Computed values

* C49 TiSi2 [Cmcm], +1.5% uniaxial strain along [010]: GGA-PBEsol electronic density of states near the Fermi level (within about 0.2 eV) 0.263 states/eV per atom, energy difference ΔE with respect to the unstrained lattice 1.627 meV per atom, uniaxial normal stress (compression negative) 2.721 GPa
* TiMoSSe3 [P3m1, #156]: LDA calculated energy band gap 0.00 eV
* GaAl2B2As5 [Imm2, #44], -3% uniaxial strain along [100]: r²SCAN conduction-band effective mass 0.36 mₑ
* MgPb4S3Se2 [Cm, #8]: r²SCAN conduction-band effective mass 0.24 mₑ
* NbAl5 intermetallic [R-3c, #167]: PET-OMat-S (machine-learned potential) (remark: without LO-TO splitting) highest Γ-point phonon frequency 361 cm^-1
* tantalum pentoxide [Pmm2, #25], +1% biaxial strain in the (001) plane: GGA-PBE cell parameter a 3.905 Å, lattice parameter b 7.490 Å, unit-cell edge length c 6.195 Å, calculated density 8.100 g cm⁻³, avg. NN distance rNN 1.956 Å, minimum distance from O to its nearest neighbors 1.929 Å; vs measured: unstrained Ta2O5 (α (tetragonal)): density = 8.37 g/cm³ (296 K)
* hafnium titanate [Pmn2_1, #31], +3% uniaxial strain along [010]: RPBE calculated smallest direct gap 3.544 eV
* AlB2-type NbB2 [P6/mmm]: GGA-PBEsol electronic density of states near the Fermi level (within about 0.2 eV) 0.340 states/eV per atom, mean magnitude of the group velocity on the Fermi surface 8.233 10⁵ m/s
* tungsten molybdenum rhenium sulfide (W2MoReS8) [Imm2, #44]: GFN1-xTB (tight binding) (remark: doubtful: it relaxed to a cell whose proportions differ from the given one's by over 8%) V/N 17.2 A^3/atom
* ScInGa2Se6 [P-3m1]: GGA-PBE (remark: without LO-TO splitting) highest Γ-point phonon frequency 235 cm^-1
* Ti2TaNbCo8 intermetallic [R3m, #160], at 5 GPa: GGA-PBE V/N 12.1 A^3/atom
* orthorhombic tin selenide [Pnma, #62]: rVV10 V/N 28.8 A^3/atom; vs measured: SnSe (Fm-3m): volume = 27.27 Å³/atom (diffraction)
* WMoN2 [Pmc21]: SevenNet-l3i5 (machine-learned potential) formation enthalpy -0.34 eV/atom
* Ag3Cu2NiSn2 intermetallic [Pmm2, #25], -2.25% biaxial strain in the (001) plane, other dimensions held: MACE-MPA-0 (machine-learned potential) energy difference ΔE with respect to the unstrained lattice 11.52 meV per atom, mean in-plane stress (negative in compression) -5.275 GPa
* NbNiAl2 intermetallic [Fm-3m, #225]: r²SCAN electronic density of states near the Fermi level (within about 0.2 eV) 0.884 states/eV per atom, mean magnitude of the group velocity on the Fermi surface 2.958 10⁵ m/s
* niobium molybdenum sulfide (NbMo3S8) [Imm2, #44], -2.4% uniaxial strain along [100]: PBE+D3(BJ) V/N 17.2 A^3/atom
* Mg2STe [P3m1, #156]: GGA-PBEsol calculated smallest direct gap 1.468 eV
* Sb2S3 [R-3m], +2.4% biaxial strain in the (0001) plane: PBE+D3(BJ) lowest zone-center optical phonon frequency (negative if imaginary) 53.63 cm^-1
* Cs2LaYZn2Te6 [C2/m, #12], +2% uniaxial strain along [001]: PET-OMat-S (machine-learned potential) V/N 39.6 A^3/atom
* TiNbSiGe [Pmmm, #47]: rev-vdW-DF2 electronic density of states near the Fermi level (within about 0.2 eV) 0.553 states/eV per atom
* BST50 [Fm-3m, #225]: GGA-PBE calculated smallest direct gap 1.809 eV; vs measured: BaSrTi2O6 (alloy, Pm-3m): smallest direct gap = 3.96 eV (film, optical transmittance)
* GeSiN2O [Cc], -3% biaxial strain in the (001) plane: LDA calculated energy band gap 3.99 eV
* vanadium cobalt silicide (VCoSi) [F-43m, #216], -1% biaxial strain in the (001) plane: WC orientationally averaged effective hole mass (harmonic average) 0.657 mₑ
* copper silver chloride (Cu3AgCl4) [P-43m, #215]: HSE calculated energy band gap 2.23 eV
* TiW intermetallic [Cmmm, #65], +0.8% biaxial strain in the (010) plane: GGA-PBE electronic density of states near the Fermi level (within about 0.2 eV) 1.429 states/eV per atom, mean magnitude of the group velocity on the Fermi surface 3.900 10⁵ m/s, energy difference ΔE with respect to the unstrained lattice 1.627 meV per atom, mean in-plane stress (negative in compression) 2.351 GPa
* lanthanum niobate [Cmmm, #65]: GGA-PBE conduction-band effective mass 0.84 mₑ
* Pd3Ni3GeSi2 [P-6, #174]: revTPSS electronic density of states near the Fermi level (within about 0.2 eV) 0.240 states/eV per atom
* CoPtPdNi [P4mm]: SCAN total magnetic moment per atom 0.94 Bohr magnetons per atom
* Ge2COS [Cc, #9]: PBE0@PBE calculated smallest direct gap 3.297 eV
* yttrium scandium tantalum oxide (YScTa2O8) [P2, #3]: LDA calculated smallest direct gap 4.194 eV
* LiAgAuSn intermetallic [F-43m, #216]: r²SCAN formation enthalpy -0.26 eV/atom
* In4AsSb3 [P3m1, #156]: GGA-PBE (remark: doubtful) electronic density of states near the Fermi level (within about 0.2 eV) 0.042 states/eV per atom